When Ge5P6Si in Cm is calculated with HSE06@PBE, the calculated smallest direct gap is 0.903 eV.

When a (010) film of SiCO4 (about 8 Å thick (on the ordered crystal's own axes), with Te for the outermost O) is calculated with DFT (PBE), the calculated smallest direct gap is 1.797 eV.

We ran HSE06@PBE on InRbS2 in I-42d and found that its calculated smallest direct gap is 2.848 eV.

When ordered Ge0.4Si0.6 in C2/m is calculated with HSE06@PBE, the calculated smallest direct gap is 1.418 eV.

We ran HSE06@PBE on AuGe4K3 in Pmmn and found that its calculated smallest direct gap is 1.252 eV.

We ran HSE06@PBE on the (100) surface plane of ordered GaP0.8As0.2 in Imm2 (5.9 Å film) and found that its calculated smallest direct gap is 1.318 eV. Experimentally, GaP0.8As0.2 (alloy, F-43m) has a smallest direct gap of 2.44 eV (polycrystal, 1e+17 carriers per cm³, 300 K, electroreflectance).

We ran GLLB-SC on the (11-20) surface plane of Cd2HgS2Se in P3m1 (8.5 Å film) and found that its calculated smallest direct gap is 2.287 eV.

When the (10-10) surface plane of O6TeW in R-3 (4.4 Å film) is calculated with r2SCAN meta-GGA, the calculated smallest direct gap is 1.513 eV.

When an atomically thin sheet of SSeZr in P3m1 (5 layers) is calculated with PBE+D3(BJ), the calculated smallest direct gap is 1.134 eV.

We ran r2SCAN+D3(BJ) on the (110) surface plane of half-Heusler lithium zinc phosphide (10.2 Å film) and found that its calculated smallest direct gap is 1.710 eV.

When ordered Cd0.5Zn0.5Se in Cm is calculated with GLLB-SC, the calculated smallest direct gap is 1.778 eV. When Cd0.5Zn0.5Se (alloy, F-43m) is measured, the band gap is 2.1 eV (experimental value quoted from Adachi's 2009 compilation).

When the (110) surface plane of zinc blende indium phosphide in F-43m (16.6 Å film) is calculated with r2SCAN meta-GGA, the calculated smallest direct gap is 1.343 eV. When bulk InP (cubic (-43m), F-43m) is measured, the band gap is 1.35 eV.

When a (001)-oriented film of magnesium oxide (MgO) (about 8 Å thick) is calculated with HSE06@PBE, the calculated smallest direct gap is 5.194 eV.

When the (11-20) surface plane of IGZO (InGaZnO4) in R3m (6.6 Å film) is calculated with HSE06 hybrid DFT, the calculated smallest direct gap is 3.403 eV. In experiments on bulk InGaZnO4 (R-3m), the band gap is 3.27 eV (powder, optical gap).

When the (10-10) surface of CsCaBr3 in P63/mmc (20.0 Å film) is calculated with PBE0@PBE, the calculated smallest direct gap is 6.510 eV.

When a sheet of 1T-SnSe2 in P-3m1 (4 layers) is calculated with r2SCAN+rVV10, the calculated smallest direct gap is 1.148 eV. In experiments on bulk SnSe2 (CdI2 type, P-3m1), the smallest direct gap is 1.97 eV (single crystal, 77 K, allowed direct transitions, optical absorption edge).

We ran HSE06 hybrid DFT on an atomically thin sheet of GeSSe in P3m1 (2 layers) and found that its calculated smallest direct gap is 1.245 eV.

We ran SCAN on the (100) surface plane of ordered Ge0.5Si0.5O2 in Cmmm (12.1 Å film) and found that its calculated smallest direct gap is 3.520 eV.

We ran revPBE on ordered Si0.5Ge0.5 in Pmma and found that its calculated smallest direct gap is 0.650 eV.

We ran PBEsol+U on the (100) surface plane of LaLiO4Ti in P4/nmm (3.8 Å film) and found that its calculated smallest direct gap is 3.722 eV.

We ran HSE06@PBE on a (110)-oriented film of indium antimonide (InSb) (about 9 Å thick, with As for the outermost Sb) and found that its calculated smallest direct gap is 0.953 eV.

When the (10-10) surface plane of FeH8Mg2Sr in P-3m1 (11.7 Å film) is calculated with HSE06 hybrid DFT (remark: doubtful), the calculated smallest direct gap is 3.871 eV.

We ran HSE06@PBE on ordered GaSe0.5S0.5 in P3m1 and found that its calculated smallest direct gap is 1.880 eV.

We ran r2SCAN+rVV10 on the (110) surface plane of aluminum antimonide (AlSb) in F-43m (8.7 Å film) and found that its calculated smallest direct gap is 1.464 eV. Experiment gives bulk AlSb (F-43m) a smallest direct gap of 2.2 eV.

We ran HSE06@PBE on BaCdFP in P4/nmm and found that its calculated smallest direct gap is 1.857 eV.

We ran HSE06+D3(BJ) on the (010) surface of Mg3ZnO4 in C2/m (7.6 Å film) and found that its calculated smallest direct gap is 2.740 eV.

We ran HSE06@PBE on an atomically thin sheet of BiSbTe3 in P21/m (2 layers) and found that its calculated smallest direct gap is 0.870 eV.

When titanium dioxide (TiO2) in Pnma is calculated with LDA+U, the calculated smallest direct gap is 3.490 eV. When TiO2 (anatase, I41/amd) is measured, the smallest direct gap is 3.5 eV.

When the (001) surface plane of rutile-type magnesium hydride (9.0 Å film) is calculated with HSE06@PBE, the calculated smallest direct gap is 5.131 eV.

We ran DFT-LDA on the (11-20) surface plane of ordered ZnS0.5Te0.5 in R3m (8.1 Å film) and found that its calculated smallest direct gap is 2.058 eV.

When GeS2Sb2Te2 in R3m is calculated with DFT-LDA, the calculated smallest direct gap is 0.186 eV.

When the (010) surface plane of Ge3Si2Sn in Imm2 (6.1 Å film, hydrogen-capped) is calculated with PBE0@PBE, the calculated smallest direct gap is 2.432 eV.